{"formula": "BaSe2S", "sg": "P-421m, #113", "case": "-2% uniaxial strain along [100]", "xc": "HISS", "V/N [Å^3/atom]": 27.7}
{"formula": "ordered In0.6Al0.4P0.2As0.8", "sg": "R3m, #160", "xc": "PET-MAD-S 1.6 (machine-learned potential)", "V/N [Å^3/atom]": 25.6}
{"formula": "ordered Hf0.5Zr0.5VSn", "sg": "Cmcm, #63", "xc": "r²SCAN", "V/N [Å^3/atom]": 19.4}
{"formula": "ordered AuAlSe0.5S1.5", "sg": "Cm, #8", "xc": "HSE06", "V/N [Å^3/atom]": 24.5}
{"formula": "Pd2YZn", "sg": "P4/mmm, #123", "xc": "HSEsol", "V/N [Å^3/atom]": 17.3}
{"formula": "MgPd2Zr", "sg": "P63/mmc, #194", "xc": "r2SCAN+rVV10", "V/N [Å^3/atom]": 17.7}
{"formula": "ramsdellite TiO2", "sg": "Pnma", "xc": "MACE-MPA-0+D3(BJ) (machine-learned potential)", "V/N [Å^3/atom]": 11.2, "lab value": "volume 11.43 Å³/atom (diffraction)"}
{"formula": "InAuNi", "sg": "Imma, #74", "case": "+3% uniaxial strain along [010]", "xc": "MACE-MPA-0 (machine-learned potential)", "V/N [Å^3/atom]": 19.1}
{"formula": "Co6SiGe2", "sg": "P-62m, #189", "xc": "HSE12", "remark": "doubtful", "V/N [Å^3/atom]": 13.0}
{"formula": "HfTi3N4", "sg": "Pmm2", "xc": "GGA-PBEsol", "V/N [Å^3/atom]": 9.9}
{"formula": "NbTaCN", "sg": "R3m, #160", "xc": "HISS", "V/N [Å^3/atom]": 10.8}
{"formula": "SnZrHfS6", "sg": "Cm, #8", "xc": "r2SCAN+rVV10", "V/N [Å^3/atom]": 23.0}
{"formula": "wurtzite BeS", "case": "-1.5% biaxial strain in the (11-20) plane", "xc": "GGA-PBEsol", "V/N [Å^3/atom]": 13.9}
{"formula": "LiGaSeS", "sg": "I212121", "case": "-0.75% biaxial strain in the (001) plane", "xc": "HSEsol", "V/N [Å^3/atom]": 20.9}
{"formula": "Cd2RaSb2", "sg": "P-3m1, #164", "xc": "r²SCAN", "V/N [Å^3/atom]": 34.1}
{"formula": "Ti4IrAg", "sg": "P4/mmm", "xc": "GGA-PBEsol", "V/N [Å^3/atom]": 15.9}
{"formula": "W2MoNb", "sg": "P4/mmm, #123", "xc": "r²SCAN", "V/N [Å^3/atom]": 16.3}
{"formula": "MgBaOPo", "sg": "P63mc, #186", "case": "+2% biaxial strain in the (0001) plane", "xc": "GGA-PBEsol", "V/N [Å^3/atom]": 28.3}
{"formula": "face-centered cubic Pd", "case": "+0.8% uniaxial strain along [111]", "xc": "r²SCAN", "V/N [Å^3/atom]": 15.0, "lab value": "unstrained Pd (Fm-3m): volume 14.75 Å³/atom (diffraction)"}
{"formula": "O", "sg": "P42/mnm, #136", "case": "at 1.5 GPa", "xc": "HSE06+D3", "remark": "doubtful: two programs disagree under rVV10", "V/N [Å^3/atom]": 15.7}
{"formula": "ordered Al0.75Ga0.25", "sg": "Pm-3m, #221", "xc": "LDA", "V/N [Å^3/atom]": 15.9}
{"formula": "Sn2InTi6", "sg": "P-62m, #189", "xc": "r2SCAN+SOC", "V/N [Å^3/atom]": 19.0}
{"formula": "In3NiLa", "sg": "I-4m2, #119", "xc": "r²SCAN", "V/N [Å^3/atom]": 23.8}
{"formula": "Rb2ZnGeSe4", "sg": "I-42m", "case": "-1% biaxial strain in the (100) plane", "xc": "r2SCAN+rVV10", "V/N [Å^3/atom]": 27.1}
{"formula": "AgK2Cs3Sb2", "sg": "R-3m, #166", "case": "-1.5% biaxial strain in the (0001) plane", "xc": "TPSSh", "V/N [Å^3/atom]": 41.7}
{"formula": "GaCu4Sc", "sg": "Cmmm, #65", "xc": "LDA", "V/N [Å^3/atom]": 13.5}
{"formula": "ordered In0.5Ga0.5As0.25P0.75", "sg": "R3m, #160", "xc": "PET-OMat-S (machine-learned potential)", "V/N [Å^3/atom]": 24.7}
{"formula": "InNaRb2I2Cl2", "sg": "P2/m, #10", "xc": "HSEsol", "V/N [Å^3/atom]": 37.5}
{"formula": "PdV2", "sg": "P4/nmm, #129", "case": "at 4 GPa", "xc": "HSE06", "V/N [Å^3/atom]": 13.4}
{"formula": "AgCu5O2", "sg": "Cm, #8", "xc": "MACE-MPA-0 (machine-learned potential)", "V/N [Å^3/atom]": 12.4}
{"formula": "ordered RaBa1.5Sr0.5Se3", "sg": "Cm, #8", "xc": "HSE06", "V/N [Å^3/atom]": 36.6}
{"formula": "MgGe3O4", "sg": "I4mm, #107", "xc": "r2SCAN+rVV10", "V/N [Å^3/atom]": 13.9}